V2MoO8 (Cmm2) (uniaxial strain ε = +2% along [001]) was studied in CHGNet 0.3.0 (machine-learned potential), where its cell volume per atom equals 13.9 Å³ per atom. In the lab, unstrained V2MoO8 (Cmm2) shows a volume of 13.18 Å³/atom (diffraction).
scheelite-type BaWO4 (I41/a) was studied in PET-OMat-S (machine-learned potential) (remark: without LO-TO splitting), where its highest Γ-point phonon frequency equals 869 cm^-1. Experiment gives it a highest zone-centre phonon of 925 cm⁻¹ (spontaneous Raman).
Within DD-RSH-CAM, CsGaTe2 (P-1) is found to have a theoretical direct band gap of 3.191 eV.
Within BEEF-vdW, TaW3Ni2 (Fmm2) is found to have a cell volume per atom of 14.7 Å³ per atom.